Simulation summary

Formula & Symmetry & System & Method & Remark & Result & observed \\
\hline
dolomite (CaMgC$_{2}$O$_{6}$) & - & P = 6 GPa & DFT-PBEsol & doubtful & harmonic average of the effective mass of holes over crystal directions 3.698 m_e & - \\
NaNCO & R3m & +2% biaxial strain in the (0001) plane & DFT-PBE & - & harmonic average of the effective mass of holes over crystal directions 2.503 m_e & - \\
ordered Ge$_{0.5}$Si$_{0.5}$O$_{2}$ & I$\bar{4}$ & - & LAK & doubtful & harmonic average of the effective mass of holes over crystal directions 4.893 m_e & - \\
LiCdAs & F$\bar{4}$3m & using the LiZnAs cell parameters & DFT-PBEsol & - & harmonic average of the effective mass of holes over crystal directions 0.102 m_e & - \\
delafossite ScCuO2 & R-3m & +3% biaxial strain in the (10-10) plane & TASK & doubtful & harmonic average of the effective mass of holes over crystal directions 1.036 m_e & - \\
wurtzite MgO & P6$_{3}$mc & - & DFT (r2SCAN) & - & harmonic average of the effective mass of holes over crystal directions 1.079 m_e & - \\
ordered Mg$_{0.5}$Zn$_{0.5}$Se & P3m1 & biaxial ε$_{∥}$ = -1%, (0001) plane & DFT-PBEsol & - & harmonic average of the effective mass of holes over crystal directions 0.336 m_e; Voigt–Reuss–Hill shear modulus 18.89 GPa; aggregate Young's modulus Y (VRH) 51.14 GPa; C$_{11}$ 85.65 GPa; C$_{12}$ 46.66 GPa & - \\
B1 RbF & - & P = 3 GPa & DFT (LDA) & - & harmonic average of the effective mass of holes over crystal directions 1.905 m_e & - \\
antifluorite Rb$_{2}$S & - & biaxial ε$_{∥}$ = +1.6%, (001) plane & MS2 & doubtful & harmonic average of the effective mass of holes over crystal directions 3.282 m_e & - \\
Cs2AgSbCl6 double perovskite & Fm-3m & - & DFT-PBEsol & - & harmonic average of the effective mass of holes over crystal directions 0.368 m_e & - \\
BeTe & F-43m & - & DFT-PBEsol & - & harmonic average of the effective mass of holes over crystal directions 0.275 m_e; Voigt–Reuss–Hill shear modulus 40.69 GPa; aggregate Young's modulus Y (VRH) 99.64 GPa; C$_{11}$ 99.90 GPa; C$_{12}$ 40.50 GPa & BeTe (F-43m): C11 = 89 GPa (film, Raman frequencies of folded acoustic phonons) \\
Al2PAs & P-4m2 & +1% biaxial strain in the (001) plane & PBE+D3(BJ) & - & harmonic average of the effective mass of holes over crystal directions 0.289 m_e; strain energy 1.542 meV atom⁻¹; average in-plane stress (σ$_{xx}$ + σ$_{yy}$)/2 (tensile > 0) 1.147 GPa & - \\